Sc<sub>2</sub>AlN<sub>3</sub> (space group P-3m1) by PBE => mean atomic volume 10.5 Å³ per atom
PbSi<sub>9</sub> (space group I-4m2) by GFN1-xTB (tight binding) => mean atomic volume 23.7 Å³ per atom
niobium diarsenide (space group Pa-3) by AM05 => mean atomic volume 20.9 Å³ per atom [measured: NbAs2 (C2/m): volume 18.01 Å³/atom (295 K, diffraction)]
Ti3SeS2 (space group Cm) by PBEsol => mean atomic volume 15.0 Å³ per atom
Nb<sub>2</sub>S<sub>3</sub>Se (space group P3m1) by GFN1-xTB (tight binding) => mean atomic volume 16.5 Å³ per atom
CsCl-type MgAg, uniaxial strain ∥ [110]: +1.5% by PBE => mean atomic volume 18.6 Å³ per atom [measured: unstrained MgAg (Pm-3m): volume 16.85 Å³/atom (diffraction)]
Hf2Zr2S3Se5 (space group P3m1), +2% biaxial strain in the (0001) plane by PBE+D3(BJ) => mean atomic volume 24.0 Å³ per atom
Mg<sub>4</sub>H<sub>7</sub>F (space group Amm2), uniaxial strain ∥ [010]: -1% by PET-MAD-S 1.6 (machine-learned potential) => mean atomic volume 10.1 Å³ per atom